First-principles data

Ti12PtIn3 (P4/mmm, no. 123); r2SCAN; total spin moment (SOC included) 16.51 μB per formula unit
TlPaCl6 (C2/m); r²SCAN+rVV10; electron effective mass mn* (density of states) 33 m₀; effective DOS Nc (T = 300 K) 4.7e+21 cm⁻³; energy difference between the first and second conduction bands 0.18 eV; effective mass of a hole (m*h) 1.7 m₀; hole DOS mass mdh 1.8 m₀; effective density of states in the valence band at 300 K 6e+19 cm⁻³
Mg4HfNb3N8 (R-3m, no. 166); r2SCAN; imaginary part of the interband dielectric function at 0.5 eV 20; imaginary part of the interband dielectric function at 0.75 eV 5.4; imaginary part of the interband dielectric function at 1 eV 1.7; imaginary part of the interband dielectric function at 1.25 eV 0.64; imaginary part of the interband dielectric function at 1.5 eV 0.29; imaginary part of the interband dielectric function at 2 eV 0.22
LaZrGe3 (P63/mmc, no. 194); r2SCAN; minimum Ge–Ge interatomic distance 2.52 Å; minimum Zr–Ge interatomic distance 2.74 Å; minimum La–Ge interatomic distance 3.25 Å
Ti8C3O3N (R-3m, no. 166); r2SCAN; small-sphere absorption in water over the 400–700 nm range 28 μm²/μm³; small-sphere absorption in water over the 700–1350 nm range 5.3 μm²/μm³
Mn5Si (C2/m, no. 12); r2SCAN; 44 component of the elastic stiffness tensor in Voigt notation 140 GPa; 55 component of the elastic stiffness tensor in Voigt notation 67.8 GPa; 66 component of the elastic stiffness tensor in Voigt notation 112 GPa; 15 component of the elastic stiffness tensor in Voigt notation 32.6 GPa; 25 component of the elastic stiffness tensor in Voigt notation 7.3 GPa; 35 component of the elastic stiffness tensor in Voigt notation -13.8 GPa
Ti2GaAl6 (C2/m, no. 12); r2SCAN; average Bader charge of Ti 0.95 e; average Bader charge of Ga -1.01 e; average Bader charge of Al -0.15 e
Hf3Te4 (C2/m, no. 12); r²SCAN+rVV10; 44 component of the elastic stiffness tensor in Voigt notation 52.1 GPa; 55 component of the elastic stiffness tensor in Voigt notation 32.1 GPa; 66 component of the elastic stiffness tensor in Voigt notation 45.8 GPa; 15 component of the elastic stiffness tensor in Voigt notation -13.4 GPa; 25 component of the elastic stiffness tensor in Voigt notation 14.0 GPa; 35 component of the elastic stiffness tensor in Voigt notation 14.7 GPa
Na2C2 (I41/acd, no. 142); r2SCAN; atomic volume 17.7 Å3/atom; vs experiment: volume 18.29 Å³/atom (diffraction)
CaGe(SO4)3 (R3c, no. 161); r2SCAN; energy above hull (E_hull) 4 meV/atom; E_coh per atom 4.61 eV/atom; density 2.92 g/cm^3
BaAgCrSe3 (P21/m); r2SCAN; magnetic moment 0.00 μB/atom
YPtSi2 (Immm, no. 71); r2SCAN; R(450 nm) 46 %; R(550 nm) 46 %; R(633 nm) 45 %; R(650 nm) 45 %
CH3NH3SnBr3 (Pm, no. 6); r²SCAN+rVV10; Sn 5p orbital occupancy per atom 1.3; occupied Sn 5p band center relative to the valence band maximum -4.37 eV; C 2p orbital occupancy per atom 3.1; occupied C 2p band center relative to the valence band maximum -7.19 eV; Br 4p orbital occupancy per atom 5.5; occupied Br 4p band center relative to the valence band maximum -3.52 eV
Ti2Fe3Sb2 (R3m); r2SCAN; magnetic moment 0.00 μB/atom
ZrIr4Sn6 (I-42m, no. 121); r2SCAN; G 55.3 GPa; Young's modulus E 147 GPa; lateral contraction ratio ν 0.33; density 11.3 g/cm^3; bulk modulus under hydrostatic loading 142 GPa; universal anisotropy index (5G_V/GR + KV/KR − 6) 0.20
BaPtCuZn (R3m, no. 160); r2SCAN; lightness (L*) 76; CIELAB a* (+ red, − green) 3; b* 0.00; chroma (C*ab) 3
Sc3AuAl3Ge2 (P-62m); r2SCAN; unscreened plasma frequency 3.23 eV; rms electron group velocity at EF 3.37 ×10⁵ m/s; ρλ 17.6 ×10⁻¹⁶ Ω m²; minimum unscreened plasma frequency 2.07 eV; max. plasma freq. 3.68 eV; figure of merit ρλ along the optimal transport axis 13.9 ×10⁻¹⁶ Ω m²
LuCdSn (I4/mmm, no. 139); r2SCAN; average Bader charge of Lu 1.51 e; average Bader charge of Cd -0.18 e; average Bader charge of Sn -1.33 e
La2Pd2Zn15 (R-3m, no. 166); r2SCAN (remark: metallic, and in good metals electrons carry most of the heat); bulk-to-shear modulus ratio 2.05; speed of sound (longitudinal) 4.38 km/s; transverse sound velocity 2.38 km/s; average sound velocity 2.66 km/s; Debye temperature 312 K; minimal lattice thermal conductivity (k_min) 0.79 W/(m K)
Sc2MoRh5B2 (P4/mbm); r2SCAN; absolute value of eQV_zz/h at the molybdenum nucleus 1.18 MHz; highest Mo NQR frequency 0.353 MHz; principal component of the electric field gradient at the boron site -0.36 ×10²¹ V/m²; ηQ(B) 0.69; absolute value of eQV_zz/h at the boron nucleus 0.352 MHz; highest B NQR frequency 0.190 MHz
Pt3Ag (P4/mmm); r2SCAN; maximum ρλ over the transport axes 24.1 ×10⁻¹⁶ Ω m²
Sr2ScPt4Sn3 (P-4m2, no. 115); r2SCAN; Sn 5p orbital occupancy per atom 3.1; mean energy of the filled tin 5p states measured from the Fermi level -3.21 eV
Cs2CdV2O6Cl2 (Cm, no. 8); r²SCAN shifted to the HSE06 gap; refractive index at 589 nm in a direction 7° from the a axis 1.83; refractive index nb at 589 nm 1.90; index of refraction at 589 nm almost perpendicular to the ab-plane 1.92
UCoAl4 (P-62m, no. 189); r2SCAN; lightness (L*) 80; CIELAB a* (+ red, − green) 1; b* 4; chroma (C*ab) 4